Calculated properties

When alpha-BiB₃O₆ (C2) is calculated with PBE0 (remark: of the electrons alone, at long wavelengths), the refractive index is 1.75 and the birefringence is 0.155. Measurements on it find a refractive index of 1.9518 (at 589 nm, greatest principal value). We ran optB88-vdW on BaCrO4 (Pnma) and found that its volume is 15.4 Å³ per atom. Measurements on it find a volume of 15.38 Å³/atom (diffraction). We ran vdW-DF3-opt2 on chalcopyrite CuFeS₂ and found that its lattice constant a is 5.221 Å and its lattice constant c is 10.266 Å. In experiments on CuFeS2 (I-42d), a = 5.274, c = 10.389 Å (chalcopyrite, powder, natural sample, possibly slightly substituted or oxidised, XRD Rietveld). When zinc-blende BN is calculated with revPBE+D3, the bulk modulus is 382 GPa. As measured, it has a bulk modulus of 400 GPa (zinc blende, Brillouin scattering). We ran LAK on D022 VNi3 (I4/mmm) and found that its magnetic moment is 0.00 μB per atom. We ran r2SCAN with its own U and V on wolframite-type ZnWO₄ (r2SCAN-optimized structure) and found that its calculated band gap is 3.83 eV. When vulcanite CuTe (Pmmn) is calculated with SCAN, the longitudinal speed of sound is 2.38 km/s, the transverse speed of sound is 1.37 km/s and the Debye temperature is 148 K. When cubic ZnTe (F4̄3m) is calculated with r2SCAN+rVV10, the bulk modulus is 52 GPa. In the lab, it shows a bulk modulus of 51 GPa (zincblende). When inverse spinel Fe₂TiO₄ (Imma) is calculated with optB88-vdW, the volume is 10.7 Å³ per atom. Experiment gives Fe2TiO4 (Fd-3m) a volume of 11.14 Å³/atom (diffraction). When orthorhombic EuCdGeSe₄ (Ama2) is calculated with DFT-r2SCAN, the cohesive energy is 3.50 eV per atom. When YAG (Y₃Al₅O₁₂) is calculated with DFT-r2SCAN, the highest phonon at Γ with LO-TO splitting is 867 cm⁻¹. When Ca₃Cr₂Si₃O₁₂ garnet is calculated with vdW-DF3-opt2, the lattice constant a is 12.008 Å. Experimentally, it has a = 11.999 Å (garnet, 299 K, X-ray diffraction). When monoclinic NbF₅ (C2/m) is calculated with PET-MAD (a learned potential that was trained on r2SCAN), at its own relaxed structure and not DFT's, the volume is 14.4 Å³ per atom. In experiments on it, the volume is 14.72 Å³/atom (diffraction). We ran B3LYP on rock-salt BaO (Fm3̄m) and found that its formation energy is -2.75 eV per atom. In experiments on BaO (Fm-3m), the formation enthalpy is -558 kJ/mol (298 K). When Lu (P63/mmc) is calculated with revPBE+D3, the magnetic moment is 0.00 μB per atom. When orthorhombic YNiSi₃ (Cmmm) is calculated with HSEsol, the Debye temperature is 599 K. Experimentally, it has a Debye temperature of 466 K (orthorhombic Cmmm, single crystal, calorimetric, thermal relaxation calorimetry). When rock-salt CaS (Fm3̄m) is calculated with optB88-vdW, the calculated least direct gap is 3.17 eV. In the lab, it shows a smallest direct gap of 5.3 eV. When tetragonal Ru₂Ge₃ (r2SCAN-optimized structure) is calculated with B3LYP, the calculated least direct gap is 1.22 eV. As measured, it has a band gap of 0.34 eV (tetragonal (high-temperature), high-temperature phase, from resistivity, resistivity vs temperature). We ran r2SCAN+rVV10 on cubic ScNi (Pm3̄m) and found that its lattice constant a is 3.136 Å. Experiment gives it a = 3.171 Å (CsCl type). When TiNi austenite is calculated with r2SCAN-L, the volume is 13.5 Å³ per atom. Measurements on TiNi (P21/m) find a volume of 13.68 Å³/atom (diffraction). When cubic perovskite BaZrO₃ is calculated with r2SCAN0, the calculated least direct gap is 6.14 eV. Experimentally, it has a smallest direct gap of 4.86 eV (cubic perovskite, UV-visible transmittance). When pseudo-hollandite TlCr₅Se₈ is calculated with DFT-PBEsol, the spin moment of Cr is 2.57 μB. When CdCl2-type NiI₂ is calculated with r2SCAN+D3, the spin moment of Ni is 1.41 μB. Experimentally, it has an ordered moment of 1.6 μB (for Ni, 4.2 K, neutron diffraction). We ran r2SCAN0 on orthorhombic Ba₂SmInSe₅ (Cmc2₁) and found that its volume is 30.7 Å³ per atom. In the lab, Ba2SmInSe5 (Cmc21) shows a volume of 29.67 Å³/atom (153 K, diffraction). We ran DD-r2SCANH with spin-orbit coupling on scheelite CaWO₄ (r2SCAN-optimized structure) and found that its calculated band gap is 6.98 eV. When Cu (Fm-3m) is calculated with vdW-DF2, the longitudinal speed of sound is 4.27 km/s, the transverse speed of sound is 2.02 km/s and the Debye temperature is 282 K. Experimentally, it has a longitudinal speed of sound of 4759 m/s, or 4.759 km/s (fcc, bulk waves), a transverse speed of sound of 2.325 km/s (polycrystal, 295 K) and a Debye temperature of 343 K (calorimetric, low temperature). We ran HSEsol on cubic Sr₂AlNbO₆ (Fm3̄m) and found that its formation energy is -3.21 eV per atom. We ran DFT (LDA) on K2NiF4-type Sr₂TiO₄ and found that its volume is 13.0 Å³ per atom. Experimentally, it has a volume of 13.58 Å³/atom (diffraction). When hexagonal close-packed Zn is calculated with r2SCAN+D4, Reuss's bound, as under hydrostatic pressure, the bulk modulus is 74 GPa. When it is measured, the bulk modulus is 59.8 GPa (300 K). We ran DFT-r2SCAN on CrSi (P213) and found that its lattice constant a is 4.622 Å. In the lab, CrSi (P213) shows a = 4.62 Å (B20 (FeSi type)). We ran r2SCAN0 on beta-Ga2O3 (C2/m) and found that its formation energy is -2.15 eV per atom. In experiments on it, the formation enthalpy is -1089.1 kJ/mol, or -2.2576 eV/atom (β, monoclinic). When L12 ScAl₃ is calculated with LAK, the bulk modulus is 98 GPa. In experiments on it, the bulk modulus is 91.5 GPa (L12 ordered cubic, 298 K).